DFT results

A (110) slab of Y2Sc2InN5 (space group I4/mmm, no. 139) (9.5 Å thick layer) was studied in LDA, where its electron affinity equals 3.44 eV.
boron phosphide (space group P6_3/mmc, no. 194) was studied in rev-vdW-DF2, where its volume equals 15.9 Å³ per atom. When BP (F-43m) is measured, the volume is 11.68 Å³/atom (diffraction).
A neutral N interstitial defect in IrSi2 (space group Fm-3m, no. 225) (simulation box of 48 atoms) was studied in r²SCAN, where its largest shift of a host atom equals 0.593 Å.
A two-dimensional structure of PbCdTe2 (space group R3m, no. 160) (1-layer) was studied in PBE+D3(BJ), where its cleavage energy equals 0.34 J/m².
The (11-20) surface of In3Al2As5 (space group R3m) (4.2 Å film) was studied in LDA, where its electron affinity equals 3.72 eV.
beta-quartz germanium dioxide was studied in SevenNet-0 (machine-learned potential), where its volume equals 16.8 Å³ per atom. Experimentally, GeO2 (P42/mnm) has a volume of 9.26 Å³/atom (diffraction).
Within PBEsol, KLaC2O6 (space group Pmn2_1, no. 31) is found to have an energy of formation of -2.24 eV per atom.
Within PBE, a (11-20) slab of MgZnO2 (space group R3m, no. 160) (9.8 Å thick layer) is found to have an electron affinity of 3.71 eV.
A (001) slab of PdSeS (space group P2_1/c, no. 14) (11.4 Å thick layer) was studied in RPBE, where its work function equals 4.89 eV.
Within r2SCAN+D3(BJ), Ga4SSe3 (space group Cm) is found to have a mean electron mass of 0.22 electron masses.
Pd3PtSe8 (space group R-3) was studied in PBEsol, where its density equals 8.218 g/cm³, its mean distance to the nearest neighbour equals 2.538 Å, its lattice constant a equals 8.666 Å, its lattice constant c equals 10.68 Å, its mean distance from Pd to its 6 nearest neighbours equals 2.561 Å and its mean distance from Pt to its 6 nearest neighbours equals 2.541 Å.
Within LDA, a sheet of ZrMoS4 (space group Pmma) (2 layers) is found to have a work function of 6.40 eV.
A (11-20) slab of InGa2As2Sb (space group P3m1, no. 156) (8.5 Å thick layer) was studied in PBE, where its calculated band gap equals 0.80 eV.
Within PET-OMat-S (machine-learned potential), SrEuSi2Ge2 (space group Imm2, no. 44) is found to have a bulk modulus of 51 GPa.
Sr2ZrTiO6 (space group I4/m, no. 87) was studied in PBEsol, where its density equals 5.340 g/cm³, its mean distance to the nearest neighbour equals 2.099 Å, its lattice constant a equals 5.619 Å, its lattice constant c equals 8.085 Å, its mean distance from Ti to its 6 nearest neighbours equals 1.961 Å and its mean distance from Zr to its 6 nearest neighbours equals 2.078 Å.
Nb6PtAu (space group Pm-3, no. 200) was studied in PET-OMAD-S (machine-learned potential), where its volume equals 17.1 Å³ per atom.